DFT results

W2MoO9 (Cmmm, orthorhombic) / PET-OMat-S (machine-learned potential) (remark: without LO-TO splitting) / highest optical phonon frequency at Γ 933 cm^-1
ordered ZrGa1.5Al1.5 (P-4m2, tetragonal) / PET-OMAD-S (machine-learned potential) (remark: without LO-TO splitting) / highest optical phonon frequency at Γ 305 cm^-1
ordered Mg0.25Cd0.75S0.5Se0.5 (P3m1, trigonal) / PBEsol (remark: without LO-TO splitting) / highest optical phonon frequency at Γ 346 cm^-1
Y2ScAlO6 (P-6m2), +1% biaxial strain in the (0001) plane / MACE-MPA-0 (machine-learned potential) (remark: without LO-TO splitting) / highest optical phonon frequency at Γ 827 cm^-1
KCuPbN2 (P-4m2) / PBE (remark: without LO-TO splitting) / highest optical phonon frequency at Γ 320 cm^-1
BaPI (Cc, monoclinic) / PBEsol (remark: without LO-TO splitting) / highest optical phonon frequency at Γ 202 cm^-1
L12 NbCo3 (Pm-3m) / PBE (remark: without LO-TO splitting) / highest optical phonon frequency at Γ 255 cm^-1
Sc2Y2AlN5 (R3m) / PET-OMAD-S+D3(BJ) (machine-learned potential) (remark: without LO-TO splitting) / highest optical phonon frequency at Γ 665 cm^-1
ordered W0.25Mo0.75Te2 (Pmm2, orthorhombic) / rVV10 (remark: without LO-TO splitting) / highest optical phonon frequency at Γ 272 cm^-1
cubic titania (Fm-3m, cubic) / PBE (remark: without LO-TO splitting) / highest optical phonon frequency at Γ 561 cm^-1; vs experiment: TiO2 (rutile, P42/mnm): highest zone-centre phonon = 826 cm⁻¹ (single crystal, B2g mode)
IrSi (P213), +1% uniaxial strain along [001], other dimensions held / CHGNet 0.3.0 (machine-learned potential) (remark: without LO-TO splitting) / highest optical phonon frequency at Γ 209 cm^-1
RhIrO4 (Cmmm, orthorhombic) / PET-OMAD-S (machine-learned potential) (remark: without LO-TO splitting) / highest optical phonon frequency at Γ 742 cm^-1
Au3Ag2In2Sb3 (C2/m, monoclinic) / PET-OMat-S (machine-learned potential) (remark: without LO-TO splitting) / highest optical phonon frequency at Γ 155 cm^-1
ordered Cd0.25Hg0.75S0.25Te0.75 (Pmm2, orthorhombic) / PET-OMAD-S (machine-learned potential) (remark: without LO-TO splitting) / highest optical phonon frequency at Γ 233 cm^-1
R8 Si (R-3), +2% biaxial strain in the (0001) plane / PBEsol (remark: without LO-TO splitting) / highest optical phonon frequency at Γ 462 cm^-1; vs experiment: unstrained Si (diamond cubic, Fd-3m): highest zone-centre phonon = 520.4 cm⁻¹ (Raman spectroscopy)
gallium(II) sulfide (P-6m2, hexagonal) / PBE+D3(BJ) (remark: without LO-TO splitting) / highest optical phonon frequency at Γ 359 cm^-1; vs experiment: GaS (layered hexagonal, P63/mmc): highest zone-centre phonon = 359 cm⁻¹ (Raman spectroscopy)
GST124, freestanding sheet / PBEsol (remark: without LO-TO splitting) / highest optical phonon frequency at Γ 179 cm^-1
MgZn2Te3 (Imm2), +1% biaxial strain in the (001) plane / PBEsol (remark: without LO-TO splitting) / highest optical phonon frequency at Γ 255 cm^-1
molybdenum diselenide, freestanding sheet, fixed MoS2 cell / PBE (remark: without LO-TO splitting) / highest optical phonon frequency at Γ 350 cm^-1
Sc2O2Se (I4/mmm) / PBE (remark: without LO-TO splitting) / highest optical phonon frequency at Γ 583 cm^-1
rock-salt tin carbide / LDA (remark: without LO-TO splitting) / highest optical phonon frequency at Γ 280 cm^-1
β-silicon nitride / PBEsol (remark: without LO-TO splitting) / highest optical phonon frequency at Γ 1043 cm^-1; vs experiment: highest zone-centre phonon = 1045 cm⁻¹ (beta, ceramic, 300 K, micro-Raman)
ordered Mg0.5Zn0.5S0.625Se0.375 (R3m, rhombohedral) / SevenNet-0 (machine-learned potential) (remark: without LO-TO splitting) / highest optical phonon frequency at Γ 340 cm^-1
LaGaTe3 (P3m1) / MACE-MPA-0+D3(BJ) (machine-learned potential) (remark: doubtful: it relaxed to a cell whose proportions differ from the given one's by over 8%; without LO-TO splitting) / highest optical phonon frequency at Γ 206 cm^-1
ordered In0.5Al0.5Sb (P-4m2, tetragonal), pressure: 2 GPa / CHGNet 0.3.0 (machine-learned potential) (remark: doubtful: it relaxed to a cell whose proportions differ from the given one's by over 8%; without LO-TO splitting) / highest optical phonon frequency at Γ 239 cm^-1
Nb2S5 (I4/mmm, tetragonal) / WC (remark: without LO-TO splitting) / highest optical phonon frequency at Γ 512 cm^-1
α-germanium monotelluride (R3m, rhombohedral), (0001)-plane biaxial strain: +0.75% / revPBE (remark: without LO-TO splitting) / highest optical phonon frequency at Γ 154 cm^-1; vs experiment: unstrained GeTe (rhombohedral, R3m): highest zone-centre phonon = 122 cm⁻¹ (A1 mode, Raman)
W3NbS6Se2 (P3m1, trigonal) / GFN1-xTB (tight binding) (remark: without LO-TO splitting) / highest optical phonon frequency at Γ 441 cm^-1
Ba2ZrS4 (I4/mmm), -0.5% biaxial strain in the (001) plane / PET-OMAD-S (machine-learned potential) (remark: without LO-TO splitting) / highest optical phonon frequency at Γ 379 cm^-1
ordered TaSi0.5Ge0.5 (Pmm2, orthorhombic), uniaxial [010] strain of +1% / PBEsol (remark: without LO-TO splitting) / highest optical phonon frequency at Γ 366 cm^-1
Ti2Sn3O10 (P-42_1m, tetragonal) / rigid-ion Morse (force field) (remark: without LO-TO splitting) / highest optical phonon frequency at Γ 882 cm^-1
trigonal tellurium, (11-20)-plane biaxial strain: -0.75% / LDA (remark: without LO-TO splitting) / highest optical phonon frequency at Γ 126 cm^-1; vs experiment: unstrained Te (crystalline tellurium, P3121): highest zone-centre phonon = 142 cm⁻¹ (Raman scattering)